Simulation summary

At the SevenNet-l3i5 (machine-learned potential) level, CoPt2Ni3Si6 (P4mm) (+0.5% biaxial strain in the (001) plane) shows a volume of 12.6 Å³ per atom.

At the DFT-PBEsol level, tetragonal ZrPb2SiO6 (P4mm, tetragonal) shows a volume of 12.4 Å³ per atom.

At the MACE-MPA-0 (machine-learned potential) level, orthorhombic Ga4SrBa (Pmmm, orthorhombic) (remark: without LO-TO splitting) shows a highest zone-center phonon of 186 cm⁻¹.

According to DFT-PBE, hexagonal SnY2CuS6 (P-6m2, hexagonal) has a calculated band gap of 0.00 eV.

At the PBE0@PBE level, Hf3SiO8 (P2/m) (at 3 GPa) shows a calculated smallest direct gap of 5.599 eV.

According to HSE03, rhombohedral cadmium chloride (CdCl2) (R-3m, rhombohedral) (fixed CdBr2 cell) has a calculated band gap of 4.56 eV. Experiment gives unstrained CdCl2 (R-3m) a band gap of 6.4 eV (single crystal, near-normal-incidence reflectance).

According to DFT-PBE, monoclinic Zn3P2O8 (C2/c, monoclinic) (ε = +2.4% along [010], all other strain components zero) (remark: doubtful) has a hole mass (harmonic mean over directions) of 3.467 m_e.

At the CHGNet 0.3.0 (machine-learned potential) level, tetragonal WTaC2 (P4/mmm, tetragonal) (biaxially strained by +3.6% in the (100) plane) shows a volume of 11.1 Å³ per atom.

According to PET-OMAD-S (machine-learned potential), tetragonal Hf2SrBaO6 (P4/mmm, tetragonal) (biaxially strained by -0.5% in the (001) plane) has an energy relative to the unstrained cell of 0.852 meV/atom and a mean in-plane stress, positive in tension of -1.965 GPa.

At the PET-OMAD-S (machine-learned potential) level, InGa3O6 (R3) (-1% biaxial strain in the (0001) plane) shows a volume of 10.3 Å³ per atom.

At the DFT-PBE level, tetragonal PbCaS2 (P4/mmm, tetragonal) (fixed CaPbSe2 cell) shows a mean distance to the nearest neighbour of 3.049 Å and a mean distance from the S site to its 6 nearest neighbours of 3.053 Å.

At the SCAN level, PdNiSn2 (Pmn21) (remark: doubtful: it includes the strain energy of another functional's geometry) shows a formation energy of -0.33 eV per atom.